Simulation summary

With MACE-MPA-0 (machine-learned potential), we obtain for CoNiSi<sub>4</sub>(11-20) surface [R-3m, #166] (5.7-Å-thick slab) a specific surface energy of 1.40 J/m2. Calculations on a 2D sheet of NiGa<sub>2</sub>S<sub>4</sub> with PBEsol yield a unit-cell parameter a of 3.577 Å and a thickness t measured between outermost atomic centres of 8.826 Å. Calculations on Mg<sub>4</sub>Zn<sub>3</sub>HgSe<sub>2</sub>Te<sub>6</sub> [Cm, #8] with MACE-MPA-0 (machine-learned potential) yield an isotropic aggregate V<sub>S</sub> of 1.817 km s⁻¹ and a Θ<sub>D</sub> (elastic) of 192.4 K. With WC, we obtain for InSe [Pnnm, #58] a calculated electronic band gap of 0.79 eV. Experiment gives InSe (phase not stated) a band gap of 1.19 eV (single crystal, 293 K). With PBEsol, we obtain for boron at the germanium position (site 1 of 3) in SnGe<sub>3</sub>Si<sub>2</sub>N<sub>8</sub> [Pm, #6] (1 out of 6) (remark: doubtful) a net spin magnetisation per cell of 0.412 μ_B and a maximum local spin moment of 0.091 μ_B. Calculations on GeC<sub>3</sub>(100) surface [Imm2, #44] (5.7-Å-thick slab) with PBE (remark: doubtful: it includes the strain energy of another functional's geometry) yield a specific surface energy of 0.74 J/m2. Calculations on neutral mercury on the cadmium site in Cs<sub>4</sub>HgCdTe<sub>2</sub> [R-3m, #166] (32-atom supercell under -2% (0001) biaxial strain ({111} of the parent cubic lattice)) with PBE yield an average nearest-neighbor outward relaxation at the defect site of -0.005 Å and a largest atomic shift in the host crystal of 0.012 Å. Calculations on a neutral missing selenium atom (next to 4 Cd) in Cd<sub>2</sub>Zn<sub>2</sub>S<sub>3</sub>Se [P3m1, #156] (48-atom host supercell) with HSE06+D3(BJ) yield a calculated widest gap in the density of states around E<sub>F</sub> of 2.123 eV and a calculated energy gap between occupied and unoccupied states of 2.123 eV. With PBEsol, we obtain for K<sub>4</sub>Mg<sub>4</sub>Sb<sub>3</sub>As [I4mm, #107] (remark: doubtful) an orientationally averaged effective hole mass (harmonic average) of 0.538 m_0. With PET-MAD-S 1.6 (machine-learned potential), we obtain for galena (PbS) an average volume per atom of 26.8 A^3/atom. In experiments on it, the volume is 26.06 Å³/atom (250 K, diffraction). Calculations on a sheet of Sc3SbTe6 with PBEsol yield an ionization potential of 5.46 eV. Calculations on neutral hafnium on the aluminum site (site 2 of 4) in Al<sub>4</sub>HfZrC<sub>5</sub> [R3m, #160] (33-atom host supercell) with LDA yield a density of states within about 0.4 eV of the Fermi energy of 0.115 states/eV per atom. Calculations on Mg<sub>4</sub>SnGeSi<sub>2</sub>O<sub>12</sub> [P1, #1] with LDA yield an orientationally averaged effective hole mass (harmonic average) of 4.103 m_0. With r2SCAN, we obtain for neutral carbon in an interstitial position in TiWAl<sub>6</sub> [C2/m, #12] (24-atom host supercell) a density of states within about 0.4 eV of the Fermi energy of 0.275 states/eV per atom. With r2SCAN, we obtain for Cd<sub>2</sub>HgSTe<sub>2</sub>(010) surface [Imm2, #44] (4.5-Å-thick slab) a specific surface energy of 0.23 J/m2. Calculations on BeZn [R-3m] with PBEsol yield a density of states within about 0.4 eV of the Fermi energy of 0.185 states/eV per atom, a Drude plasma energy ħω_p averaged over directions of 5.458 eV, an intraband plasma frequency ω<sub>p</sub> (E ∥ ab) of 5.399 eV, an ω<sub>p</sub> ∥ c of 5.572 eV, a direction-averaged ρλ of 15.57 10⁻¹⁶ Ω m² and a product of resistivity and electron mean free path in the ab plane of 15.66 10⁻¹⁶ Ω m². Calculations on ScV<sub>2</sub>N<sub>2</sub>Br [P-6m2, #187] with rSCAN yield a density of states within about 0.4 eV of the Fermi energy of 0.697 states/eV per atom. Calculations on a neutral Al vacancy (site 1 of 3) in GaAl3O6 [R3] (40-atom cell, from the pure elements) with SevenNet-l3i5 (machine-learned potential) yield a formation energy of 11.40 eV. Calculations on Cs<sub>2</sub>SnBr<sub>3</sub>I<sub>3</sub> [Fmm2, #42] with WC yield a calculated widest gap in the density of states around E<sub>F</sub> of 2.293 eV and a calculated energy gap between occupied and unoccupied states of 0.524 eV. Experiment gives Cs2SnBr3I3 (cubic, Fm-3m) a band gap of 1.43 eV. With PBEsol, we obtain for Si substituting for P in K4ZnP2 [R-3m] (1 in 8) a maximum local spin moment of 0.169 μ_B. Calculations on a (001) film of RhCo2 (about 12 Å thick ({110} on the underlying cubic axes), with Fe for the outermost Co) with PBEsol yield a density of states within about 0.2 eV of the Fermi energy of 1.592 states/eV per atom, a spin polarisation of the electronic states near the Fermi level of -37.90 % and a maximum local spin moment of 2.878 μ_B. Calculations on Nb3SeS5 [Cm] with rev-vdW-DF2 yield a formation energy of -1.17 eV/atom. Calculations on neutral molybdenum on the tungsten site in a sheet of WMo<sub>2</sub>S<sub>6</sub> (36-atom host supercell) with HSE06@PBE yield a calculated widest gap in the density of states around E<sub>F</sub> of 2.355 eV and a calculated energy gap between occupied and unoccupied states of 2.355 eV. With PBE, we obtain for a neutral Zn vacancy in ZnPb [Pm-3m] (32-atom cell, Pb-rich) a formation energy of -0.13 eV. Calculations on a sheet of SnGeSe2 [Pmc21] (2 layers) with HSE06@PBE yield a calculated electronic band gap of 1.30 eV. Calculations on a neutral missing tellurium atom (site 2 of 2) in Mo<sub>4</sub>S<sub>3</sub>Se<sub>3</sub>Te<sub>2</sub> [Pm, #6] (24-atom simulation cell, with respect to the elemental phases) with PBE+D3(BJ) yield a formation energy of 2.44 eV. Calculations on a neutral missing nickel atom (site 2 of 2) in Ni<sub>6</sub>GaSn [P-6m2, #187] (24-atom simulation cell, with respect to the elemental phases) with PBE yield a formation energy of 0.91 eV. With TPSS, we obtain for SnSiO<sub>4</sub> [I4<sub>1</sub>md, #109] (remark: doubtful: it includes the strain energy of another functional's geometry) a formation energy of -2.10 eV/atom. With PBE0@PBE, we obtain for CsYHgS<sub>3</sub> [Cmcm, #63] a calculated electronic band gap of 3.71 eV. Calculations on Li<sub>6</sub>O<sub>2</sub>ClBr [P4/mmm, #123] with HSEsol yield a calculated widest gap in the density of states around E<sub>F</sub> of 6.019 eV and a calculated energy gap between occupied and unoccupied states of 6.019 eV. Calculations on Nb<sub>2</sub>O<sub>5</sub> [Cmcm, #63] with HSE06@PBE yield a calculated electronic band gap of 4.61 eV. In experiments on Nb2O5 (phase not stated), the band gap is 3.4 eV (n-type). Calculations on SnGe2Si3N8 [Pm] with r2SCAN yield an average volume per atom of 12.0 A^3/atom.